DFT results

- La-Y-Cu compound LaY2Cu (P4mm): WC (remark: doubtful) avg. Fermi velocity v_F 2.655 10⁵ m/s
- zinc nitride (Zn3N2) (P6_3/mmc): r2SCAN theoretical electronic band gap 0.0 eV; vs expt.: Zn3N2 (cubic anti-bixbyite, Ia-3): band gap 1.2 eV (film, optical transmittance and reflectance)
- A15 GaV3, +5.4% [110]/[001] shear strain: PET-MAD-S 1.6 (machine-learned potential) minimum optical phonon frequency ω_min at the Γ point (imaginary modes negative) 103.6 cm⁻¹
- silver tantalum chloride (AgTaCl6) (R-3), at 1 gigapascals: HSE06 volume 25 Å³/atom